Formula & Space group & Case & observed & Method & Remark & Result \\
\hline
orthorhombic CuGeO3 & Pmma & - & band gap = 3.5 eV (orthorhombic chain germanate, optical absorption) & HSE06 & not the ground state & calculated largest eigenvalue gap in the neighborhood of the Fermi level 3.328 eV; calculated ε(lowest unoccupied) − ε(highest occupied) 3.328 eV; maximum local spin moment 0.775 μB \\
Ga3NP2 & Imm2 & - & - & HSE06 & - & calculated largest eigenvalue gap in the neighborhood of the Fermi level 1.165 eV; calculated ε(lowest unoccupied) − ε(highest occupied) 1.165 eV \\
orthorhombic LiB$_{6}$C & Amm2 & Be on the Li site (BeLi), on 1 of 8 sublattice sites & - & DD-r2SCANH & - & calculated largest eigenvalue gap in the neighborhood of the Fermi level 1.083 eV; calculated ε(lowest unoccupied) − ε(highest occupied) 0.000 eV \\
triclinic K$_{3}$BiO$_{4}$ & P$\bar{1}$ & neutral K monovacancy (VK) (site 1 of 3), periodic cell with 32 atoms & - & r²SCAN & doubtful & calculated largest eigenvalue gap in the neighborhood of the Fermi level 1.057 eV \\
rhombohedral K$_{2}$SrBe$_{2}$F$_{8}$ & R$\bar{3}$m & B on the Be site (BBe), on 1 of 8 sublattice sites & - & HSE06 & - & calculated largest eigenvalue gap in the neighborhood of the Fermi level 9.178 eV; calculated ε(lowest unoccupied) − ε(highest occupied) 0.000 eV \\
zinc-blende GaSb & - & Br on the Sb site (BrSb), on 1 of 16 sublattice sites & undoped GaSb (ZnS type, F-43m): band gap = 0.7 eV (298 K) & B3PW91 & - & calculated largest eigenvalue gap in the neighborhood of the Fermi level 0.273 eV; calculated ε(lowest unoccupied) − ε(highest occupied) 0.000 eV \\
BeZnGe2N4 & I-4 & - & - & MS-B86bl & - & calculated largest eigenvalue gap in the neighborhood of the Fermi level 2.585 eV; calculated ε(lowest unoccupied) − ε(highest occupied) 2.585 eV \\
monoclinic Rb$_{2}$AcYSe$_{4}$ & P2/m & I on the Se site (ISe) (next to 2 Ac, 3 Rb and 1 Y), on 1 of 16 sublattice sites & - & HSE06 & - & calculated largest eigenvalue gap in the neighborhood of the Fermi level 2.937 eV; calculated ε(lowest unoccupied) − ε(highest occupied) 0.000 eV \\